{"compound": "tetragonal Mg2Ru2O7", "space_group": "I4122", "method": "PBEsol+DMFT at 600 K, paramagnetic", "ratio of the DMFT effective mass to the band mass": 1.82, "coefficient of the T-linear electronic heat capacity per formula unit in DMFT [mJ/(mol K²)]": 31.4, "max. local √⟨m_z²⟩ (DMFT) [μ_B]": 1.89, "maximum persistent local magnetic moment along one axis in the paramagnetic state (DMFT) [μ_B]": 0.85, "calculated energy gap of the paramagnetic state from dynamical mean-field theory [eV]": 0.0}
{"compound": "hexagonal TaN (tantalum nitride)", "space_group": "P-62m", "observed": "band gap 0 eV (ε, hexagonal, a metal, no gap)", "method": "r²SCAN+DMFT at 600 K, paramagnetic", "ratio of the DMFT effective mass to the band mass": 1.04, "coefficient of the T-linear electronic heat capacity per formula unit in DMFT [mJ/(mol K²)]": 0.4, "instantaneous local moment (DFT+DMFT) [μ_B]": 1.578, "long-time μ_loc (DMFT) [μ_B]": 0.06, "band gap of the paramagnetic state from DMFT [eV]": 0.0}
{"compound": "orthorhombic Mo4N3", "space_group": "Imm2", "method": "r²SCAN+DMFT at 600 K, paramagnetic", "ratio of the DMFT effective mass to the band mass": 1.10, "coefficient of the T-linear electronic heat capacity per formula unit in DMFT [mJ/(mol K²)]": 7.7, "instantaneous local moment (DFT+DMFT) [μ_B]": 1.697, "long-time μ_loc (DMFT) [μ_B]": 0.10, "band gap of the paramagnetic state from DMFT [eV]": 0.0}
{"compound": "cubic CaPd3O4", "space_group": "Pm-3n", "observed": "band gap 0.12 eV (NaPt3O4-type, optical spectroscopy)", "method": "PBEsol+DMFT at 600 K, paramagnetic", "ratio of the DMFT effective mass to the band mass": 1.15, "coefficient of the T-linear electronic heat capacity per formula unit in DMFT [mJ/(mol K²)]": 3.2, "instantaneous local moment (DFT+DMFT) [μ_B]": 0.908, "long-time μ_loc (DMFT) [μ_B]": 0.06, "band gap of the paramagnetic state from DMFT [eV]": 0.0}